formula  space group  case  lab value  method  mean atomic volume [Å^3/atom]
monoclinic TlNbOBr4  C2, #5  at 1 GPa  -  rev-vdW-DF2  26.3
CsHF  C2/m  -  -  PBEsol+D4  21.9
orthorhombic Hf2SiGeO8  C222, #21  -  -  SevenNet-l3i5+D3(BJ) (machine-learned potential)  11.9
tetragonal PbGeP2  I-42d, #122  -  -  HSE06  23.8
hexagonal Nb4GaC2P  P-6m2, #187  -  -  HISS  13.8
4H-silicon carbide  -  uniaxial [11-20] strain of +1.6%  unstrained SiC (R3m): volume 10.33 Å³/atom (diffraction)  LDA  10.3
Ti2N  P-3m1  -  Ti2N (I41/amd): volume 12.58 Å³/atom (diffraction)  MS-B86bl  12.5
tetragonal ordered Mg0.5Zn0.5Te  P-4m2, #115  -  -  r2SCAN  31.1
HfSiC2  P63mc  -  -  TPSS  13.2
tetragonal zinc tin phosphide  P-4m2, #115  biaxially strained by -2% in the (001) plane  -  r2SCAN  22.1
Zn3V2O8  P-1  -  -  HSE06  12.6
cubic Cs2NaCaF6  Fm-3m, #225  at 6 GPa  -  PET-MAD-S 1.6 (machine-learned potential)  16.1
hexagonal Ti4Al3  P6/mmm, #191  -  -  LDA  15.5
tetragonal ZrTa2Si2  P4/mbm, #127  -  -  PBEsol  16.2
rhombohedral ordered InAs0.8Sb0.2  R3m, #160  -  -  HSE06  29.8
tetragonal bismuth oxytelluride  I4/mmm, #139  uniaxial [001] strain of +3%  -  PBEsol  20.2
orthorhombic ordered Ge0.5Si2.5C  Pmm2, #25  uniaxial [100] strain of +1.2%  -  HSE06  14.9
rhombohedral cesium dichlorobromide  R-3m, #166  -  -  OFR2  31.6
ScMnNiPt  F-43m  -  -  HSE06  15.8
wolframite-type scandium tantalate  -  -  -  PBEsol  11.5
W5Mo4  I4/mmm  at 5 GPa  -  HSE06  15.4
Na2TaBiO6  R3  -  -  SevenNet-l3i5+D3(BJ) (machine-learned potential)  12.6
VRu2  Immm  -0.8% biaxial strain in the (100) plane  -  OFR2  13.3
tetragonal In4SbPBi2  I-4, #82  -  -  HSE06  33.9
cubic HfZr3N  Pm-3m, #221  -  -  r2SCAN  18.8
tetragonal FrLiCuPo2  I-4m2, #119  -  -  r²SCAN+D3(BJ)-ATM+SOC  32.3
monoclinic InAlTe3  P21/m, #11  -  -  MACE-MPA-0+D3(BJ) (machine-learned potential)  32.5
tetragonal ordered Ga0.6Al0.4Sb  I-4m2, #119  -  -  r2SCAN  29.1
tetragonal potassium tetrachloropalladate  P4/mmm, #123  -  volume 28.77 Å³/atom (diffraction)  PBEsol  28.5
trigonal Zr3STe5  P3m1, #156  -  -  r²SCAN+rVV10  29.6
ZnBiI  Cmcm  -  -  HSE06+D3(BJ)  34.1
cubic ZrZnCuIn  F-43m, #216  -  -  HSE03  17.3